Computed values

* monoclinic LiMgMn3N3 [P21/m]: DFT-r2SCAN average volume per atom 12 Å3/atom
* inverse perovskite Lu3InN: r²SCAN+rVV10 average volume per atom 20 Å3/atom [expt.: volume = 20.39 Å³/atom (diffraction)]
* Tm4Nb2O11 [P-1]: DFT-PBE average volume per atom 12 Å3/atom
* orthorhombic RbSb [Cmmm]: r²SCAN+rVV10 average volume per atom 40 Å3/atom [expt.: RbSb (P21/c): volume = 41.24 Å³/atom (293 K, diffraction)]
* cubic Ta2Rh6B [Fm-3m]: DFT-r2SCAN average volume per atom 14 Å3/atom
* rhombohedral TbPt2Al [R-3m]: DFT-PBE average volume per atom 18 Å3/atom
* NaSi2O4(OH) [Pc]: DFT-r2SCAN average volume per atom 13 Å3/atom
* Ni3In2S2 [P-3m1], no spin: DFT-r2SCAN average volume per atom 18 Å3/atom
* orthorhombic PbB4O7 (lead tetraborate) [Pmn21]: DFT-HSE06 average volume per atom 9 Å3/atom [expt.: volume = 8.58 Å³/atom (293 K, diffraction)]
* monoclinic Co3Se2 [C2]: DFT-r2SCAN average volume per atom 16 Å3/atom
* orthorhombic MnTi5Ta2O16 [Pmmm]: r²SCAN+U average volume per atom 11 Å3/atom
* monoclinic K2Ga2Te3 [C2/m]: r²SCAN+rVV10 average volume per atom 34 Å3/atom
* hexagonal SrAlPO [P63mc]: DFT-r2SCAN average volume per atom 19 Å3/atom
* BaNi2P4 [C2/m], no spin: DFT-r2SCAN average volume per atom 18 Å3/atom
* tetragonal Th2Sb [I4/mmm]: DFT-r2SCAN average volume per atom 31 Å3/atom
* LuCrF5 [P-1]: r²SCAN+U+rVV10 average volume per atom 15 Å3/atom
* monoclinic Si2Te3 (silicon telluride) [C2/m]: r²SCAN+rVV10 average volume per atom 34 Å3/atom
* monoclinic Rb2K2Al3F13 [P2/m]: r²SCAN+rVV10 average volume per atom 14 Å3/atom
* monoclinic MnNiP2 [P21/m]: r²SCAN+rVV10 average volume per atom 12 Å3/atom
* cubic ordered Cs0.5Rb0.5F [Fm-3m]: r²SCAN+rVV10 average volume per atom 21 Å3/atom
* tetragonal BiOF (bismuth oxyfluoride) [I4mm]: DFT-PBE average volume per atom 16 Å3/atom [expt.: BiOF (P4/nmm): volume = 14.57 Å³/atom (diffraction)]
* monoclinic VW2RuP4 [Pc], spin-paired calculation: DFT-r2SCAN average volume per atom 14 Å3/atom
* orthorhombic HfNiPH [Pnma]: DFT-PBE average volume per atom 11 Å3/atom
* CuMn5O8 [I-4m2]: DFT-r2SCAN average volume per atom 11 Å3/atom
* tetragonal BaCaTa2O6 [P4/mmm]: DFT-r2SCAN average volume per atom 13 Å3/atom
* tetragonal SrF2 (strontium fluoride) [P42/mnm]: DFT-HSE06 average volume per atom 20 Å3/atom [expt.: SrF2 (Fm-3m): volume = 16.26 Å³/atom (diffraction)]
* orthorhombic NaCrZrF7 [Cmcm]: r²SCAN+U average volume per atom 14 Å3/atom
* cubic UOs2 [Fd-3m]: DFT-PBE average volume per atom 18 Å3/atom [expt.: volume = 17.68 Å³/atom (diffraction)]
* Tl2InAlTe4 [I-42m]: r²SCAN+rVV10 average volume per atom 32 Å3/atom
* orthorhombic Zr4PtSi4 [Amm2]: DFT-r2SCAN average volume per atom 17 Å3/atom
* tetragonal CsTlSnBr6 [P42/mmc]: HSEsol average volume per atom 33 Å3/atom
* hexagonal Ta2CAs [P63/mmc]: DFT-r2SCAN average volume per atom 14 Å3/atom